Calculated properties

When CdPb3SSe3 in Imm2, No. 44 (-1% isotropic strain within the (001) plane) is calculated with LDA, the theoretical energy gap is 0.66 eV.
We ran HSE on ordered Hf0.25Zr0.75Pd2 in Immm, No. 71 and found that its theoretical energy gap is 0.00 eV.
We ran vdW-DF3-opt1 on SnInCu in F-43m, No. 216 and found that its theoretical energy gap is 0.00 eV.
We ran HSE on FeIn3 in P42/mnm and found that its theoretical energy gap is 0.55 eV.
We ran HSE on InTa7 in Fm-3m, No. 225 and found that its theoretical energy gap is 0.00 eV.
We ran HSE on GaY2Lu2N5 in R-3m, No. 166 and found that its theoretical energy gap is 1.36 eV.
We ran SCAN on RuNb2TaN4 in P3m1, No. 156 and found that its theoretical energy gap is 0.00 eV.
When BeZnIBr3 in P1 is calculated with HSE06+D3, the theoretical energy gap is 4.99 eV.
We ran DD-RSH-CAM on fluorite thorium dioxide (pressurized to 3 GPa) and found that its theoretical energy gap is 7.22 eV. Experiment gives ThO2 (fluorite (cubic), Fm-3m) at ambient pressure a band gap of 5.4 eV (single crystal, spectroscopic ellipsometry).
When Ni4Mg3In5 in P-43m is calculated with HSE, the theoretical energy gap is 0.00 eV.
When Li2AuSi in F-43m is calculated with HSE, the theoretical energy gap is 0.00 eV.
We ran DD-PBE0 on LiZrPdGa in I-4m2 and found that its theoretical energy gap is 1.02 eV.
When orthorhombic zinc silicon nitride in Pna2_1, No. 33 (+1% biaxial strain in (001), no Poisson relaxation) is calculated with GGA-PBEsol, the theoretical energy gap is 3.21 eV.
When ordered Cs0.2K0.8H in C2/m, No. 12 (-1.5% biaxial strain in (001), no Poisson relaxation) is calculated with GGA-PBEsol, the theoretical energy gap is 2.67 eV.
When Al4CdAs4S in R3m, No. 160 (-0.75% isotropic strain within the (0001) plane) is calculated with r2SCAN0, the theoretical energy gap is 3.15 eV.
When AlCo4Nb in F-43m, No. 216 is calculated with rMS-RPBEl, the theoretical energy gap is 0.00 eV.
We ran optB88-vdW on HfNbGe2 in R-3m and found that its theoretical energy gap is 0.00 eV.
When Tl2AgKO2 in Cm, No. 8 is calculated with HSE, the theoretical energy gap is 1.18 eV.
We ran rVV10 on Bi3SbSe6 in R3m (remark: doubtful: the gap is so narrow that the bands may be crossed or inverted) and found that its theoretical energy gap is 0.04 eV.
When tellurium disulfide in R-3m, No. 166 (uniaxially strained by +2.4% along [11-20]) is calculated with HSEsol, the theoretical energy gap is 0.49 eV.
We ran BEEF-vdW on ZnNb3 in Pm-3n, No. 223 and found that its theoretical energy gap is 0.00 eV.
We ran HSE on MgBa2S3 in P-3m1, No. 164 and found that its theoretical energy gap is 2.94 eV.
We ran optB86b-vdW on InZn2Zr3 in P4/mmm, No. 123 and found that its theoretical energy gap is 0.00 eV.
We ran HSE on PbZn2SrTeSe3 in Pm, No. 6 and found that its theoretical energy gap is 1.86 eV.
We ran AM05 on ordered K0.5Rb0.5MgP in P4mm, No. 99 and found that its theoretical energy gap is 1.59 eV.
When barium fluoride in P-62m, No. 189 is calculated with SCAN0, the theoretical energy gap is 9.57 eV. When BaF2 (Fm-3m) is measured, the band gap is 10.6 eV.
We ran HSE on In2Al2NP3 in Pmm2 (+1.5% uniaxial strain along [010]) and found that its theoretical energy gap is 0.82 eV.
We ran HSE on Ni2La2Ca in P2/m, No. 10 and found that its theoretical energy gap is 0.00 eV.
When Ti5InAl4 in P4/mmm is calculated with HSE, the theoretical energy gap is 0.00 eV.
We ran HSE on Ca2NbO4 in I4/mmm and found that its theoretical energy gap is 0.00 eV.
When Bi2O2Se in I4/mmm (at 10 GPa) is calculated with HSE, the theoretical energy gap is 1.22 eV.
We ran vdW-DF-cx on CuSnBiTe in R3m and found that its theoretical energy gap is 0.00 eV.